Sb4S3Te3, neutral vacant S site (Va(S)) (3-fold site) in a sheet, relative to the pure elements, supercell of 20 atoms by PBE+D3(BJ) (remark: doubtful: it includes the strain energy of another functional's geometry) → E_form 1.35 eV
Mg2Cd4Te5S (Cm) by GGA-PBEsol (remark: doubtful: it relaxed to a cell whose proportions differ from the given one's by over 8%) → enthalpy of formation -0.58 eV atom⁻¹
GeBiTe2 (P2/m), (110) surface, 6.2 Å film by GGA-PBE (remark: doubtful) → work function φ 4.28 eV
Mo2SeS3 (Cm), sheet, 1 layer by DFT-LDA (remark: doubtful) → VBM depth below vacuum 5.71 eV
Y2AlSi2 (Immm) by GGA-PBE → enthalpy of formation -0.74 eV atom⁻¹
Y2Si3N4O3 melilite, (1 0 0) surface plane, slab thickness = 7.6 Å by HSE06@PBE → EA 2.51 eV
ilmenite NaNbO3 by GGA-PBE → unit-cell parameter a 5.382 Å, c 15.86 Å, ρ 4.103 g/cm3, average nearest-neighbor distance 1.997 Å, average bond length from Nb to its 3 closest atoms 1.899 Å [expt.: a = 5.335, c = 15.611 Å (diffraction); NaNbO3 (lueshite, Pbcm): density 4.44 g/cm³]
Hf3ZrO8 (Pmm2), N at the O position (N(O)) (site 2 of 6), 1-in-16 replacement by GGA-PBEsol → M_tot per cell 1 Bohr magnetons, largest local spin magnetic moment μ_spin 0.492 Bohr magnetons
LaGa2 (P6/mmm), (11-20) surface, 10.7 Å film by GGA-PBEsol → density of states N(E) averaged over approximately E_F ± 0.2 eV 0.880 states/eV per atom
AlN (F-43m) by GGA-PBEsol → unit-cell parameter a 4.378 Å, ρ 3.245 g/cm3, average nearest-neighbor distance 1.896 Å, average bond length from N to its 4 closest atoms 1.896 Å [expt.: a = 4.37 Å (zincblende); AlN (hexagonal, P63mc): density 3.26 g/cm³ (theoretical)]
WC-type MoN (P-6m2), (11-20) surface plane, slab thickness = 5.7 Å by GGA-PBEsol → work function φ 4.41 eV [expt.: MoN (phase not stated): work function 5.33 eV (capacitor top electrode material)]
SnSiO4 (P-421m), (1 0 0) surface plane, slab thickness = 6.7 Å by DFT-LDA → E_surf 1.36 J/m²
Ta6NbSbN8O8 (P1) by r²SCAN → mixing enthalpy with respect to Cm Ta3NbN4O4 and Cm Ta3SbN4O4 0.938 meV atom⁻¹
CdZnTe2 (P3m1), (11-20) surface plane, slab thickness = 11.3 Å by GGA-PBE → average nearest-neighbor distance 2.707 Å, vertical distance between the film's topmost and bottommost nuclei 9.793 Å, shortest interatomic contact 2.590 Å
Y2TaNbO8 (C2), Hf at the Y position (Hf(Y)) (site 2 of 2), 1-in-4 replacement by GGA-PBE → M_tot per cell 1 Bohr magnetons, largest local spin magnetic moment μ_spin 0.343 Bohr magnetons
ferroelectric LiNbO3 (R3c) by r²SCAN → compression modulus 117 GPa [expt.: bulk modulus 114.9 GPa (trigonal, single crystal, 293 K, Hill average of single-crystal constants, adiabatic, resonance)]
In2S3 (R-3c), (0001) surface, 11.7 Å film by rSCAN → VBM depth below vacuum 7.18 eV
BiSbTe3 (R3m), neutral vacant Te site (Va(Te)) (next to 3 Sb), relative to the pure elements, supercell of 35 atoms by PBE+D3 (remark: doubtful: it includes the strain energy of another functional's geometry) → E_form 1.41 eV
CdPbSSe (R3m), neutral S vacancy, 28-atom cell by GGA-PBEsol → mean outward relaxation of the nearest neighbours around the defect -0.053 Å, displacement d_max of the most displaced host atom 0.305 Å
InGa2P3 (Cmc21), (1 1 0) surface plane, slab thickness = 11.6 Å by DFT-LDA (remark: doubtful: it includes the strain energy of another functional's geometry) → E_surf 0.78 J/m²
trigonal Te (P3121), neutral Te vacancy, 27-atom cell, from the pure elements by PET-OMAD-S (machine-learned potential) (remark: doubtful: it includes the strain energy of another functional's geometry) → E_form 0.74 eV [expt.: Te (P3121): vacancy formation energy 0.8 eV (single crystal, approximate, from quenched-in acceptor concentration attributed to vacancies, quenching)]
Te6O11Br2 (Cmcm) by PBE+D3(BJ) → unit-cell parameter a 11.75 Å, lattice constant b 6.913 Å, c 15.61 Å [expt.: a = 11.816, b = 6.88, c = 15.823 Å (diffraction, on the paper's own axes)]
Ga7As3PSb3 (P1), Si substituting for Ga (site 4 of 7), 1 in 14 by PET-OMat-S (machine-learned potential) → energy of substitution 0.90 eV
AlB2N2P (Imm2) by PET-MAD-S 1.6 (machine-learned potential) (remark: without LO-TO splitting) → maximum zone-center phonon frequency (no LO-TO splitting) 1291 1/cm
GaAlN2 (P3m1), (11-20) surface plane, slab thickness = 9.4 Å by DFT-LDA → VBM depth below vacuum 6.12 eV
CoNi2Si6 (Immm), (1 0 0) surface plane, slab thickness = 5.7 Å by r2SCAN+rVV10 → work function φ 5.05 eV
MgTaNbO6 (P-421m), neutral Nb-on-Ta antisite defect (Nb(Ta)), supercell size: 36 atoms by HSE06@PBE → calculated width of the largest electronic gap close to E_F 4.321 eV, calculated gap between the highest occupied and lowest unoccupied levels 4.321 eV
Cu3Au-type VPt3, (1 1 1) surface plane, slab thickness = 11.3 Å by PET-OMat-S (machine-learned potential) → E_surf 1.57 J/m²
LiAg3Cl4 (C2/m), (1 0 0) surface plane, slab thickness = 12.8 Å by GGA-PBE → average nearest-neighbor distance 2.534 Å, vertical distance between the film's topmost and bottommost nuclei 10.20 Å, shortest interatomic contact 2.419 Å
Y4TaSbNb2O16 (C2) by GGA-PBE → average electron effective mass 2.60 m_0
RuSeTe (Pmn21), (1 0 0) surface plane, slab thickness = 7.9 Å by HSE (remark: doubtful: the step to a band edge, which was taken from another method's bands, may not hold here) → calculated minimum direct band gap 0.670 eV
Sc2InAlGaN5 (Cm) by r2SCAN+D3(BJ) → average electron effective mass 0.58 m_0